crystal & symmetry & case & lab value & theory & calculated band gap [eV] \\
\hline
potassium cuprate(III) & #63 & - & - & r²SCAN+U & 1.49 \\
MgHgO2 & R-3m & start: r²SCAN & - & GW (G0W0@r²SCAN) & 3.61 \\
AuSc$_2$ & #62 & - & - & r2SCAN & 0.00 \\
orthorhombic InS & Pnnm & - & band gap = 2.07 eV (β, orthorhombic, indirect) & HSE06 & 1.81 \\
Sr2GeSe4 & Ama2 & - & band gap = 2.0 eV (optical) & HSE06 & 2.70 \\
kusachiite (copper bismuth oxide) & - & - & band gap = 1.48 eV & r2SCAN & 1.31 \\
Ge$_3$Te$_4$ & #12 & - & - & HSE06 & 0.00 \\
Cr$_8$O$_{21}$ & #2 & - & - & HSE06 & 2.49 \\